Simulation summary

TiHf2Nb3C3 (R3) by HSE12 → average volume per atom 14 Å³ per atom
Zr₂NbC (Cmcm), (010) biaxial strain, ε = +1% by PET-OMat-S (machine-learned potential) → average volume per atom 17 Å³ per atom
YLuNb2O8 (I-4) by DFT-HSE06 → average volume per atom 12 Å³ per atom
Mg₂RbKSb₂ (P4mm) by r²SCAN+D3(BJ) → average volume per atom 32 Å³ per atom
GaScLi₂Te₄ (I-4) by vdW-DF3-opt1 → average volume per atom 31 Å³ per atom
Be3HgS4 (Cmmm) by DFT-r2SCAN → average volume per atom 15 Å³ per atom
Pb₂AuNi (P-3m1), (10-10) biaxial strain, ε = -2.4% by DFT-r2SCAN → average volume per atom 21 Å³ per atom
VNiSb (F-43m), at 2.5 GPa by MACE-MPA-0 (machine-learned potential) → average volume per atom 17 Å³ per atom
Cd₄BeSe₃Te₂ (Imm2), 2 GPa by DFT-HSE06 → average volume per atom 28 Å³ per atom
CdAgKS₂ (P2/c) by DFT-PBEsol → average volume per atom 26 Å³ per atom
RuAl2 (Cmcm) by DFT-PBEsol → average volume per atom 14 Å³ per atom
Rh₂B (Pnnm) by optB88-vdW → average volume per atom 12 Å³ per atom
LiCa2BiO (P4/mmm) by rMS-RPBEl → average volume per atom 21 Å³ per atom
CdMgC₂N₄ (R-3m), superlattice period 1 + 1 by DFT-r2SCAN → average volume per atom 12 Å³ per atom
potassium phosphide (P6₃/mmc) by PET-OMAD-S (machine-learned potential) → average volume per atom 34 Å³ per atom
Ta5Pd2 (I4/mmm), +0.8% biaxial strain in the (001) plane by OFR2 → average volume per atom 17 Å³ per atom
Hg₂Cd₃MgTe₆ (P3m1), uniaxial [1-100] strain of +2.4% by DFT-r2SCAN → average volume per atom 35 Å³ per atom
Ga₂InP₂As (I-4m2), (001) biaxial strain, ε = +3.6% by DFT-PBEsol → average volume per atom 23 Å³ per atom
PtCaAs₂O₈ (C2/m) by DFT-HSE06 → average volume per atom 13 Å³ per atom
TlSiTe₃ (P-31m) by vdW-DF-cx → average volume per atom 31 Å³ per atom
AgAlS2 (P3m1), -0.5% biaxial strain in the (10-10) plane by PET-OMAD-S (machine-learned potential) → average volume per atom 18 Å³ per atom; vs expt.: unstrained AgAlS2 (P3m1): volume 18.14 Å³/atom (diffraction)
CuAu-I-type MnPt, uniaxial [001] strain of +0.8% by DFT-HSE06 → average volume per atom 15 Å³ per atom; vs expt.: unstrained MnPt (P4/mmm): volume 14.66 Å³/atom (diffraction)
w-boron nitride, uniaxial [11-20] strain of -1.5% by PET-OMat-S (machine-learned potential) → average volume per atom 6 Å³ per atom; vs expt.: unstrained BN (F-43m): volume 5.91 Å³/atom (diffraction)
Ge₇Si₅C₂ (R3m) by HISS → average volume per atom 18 Å³ per atom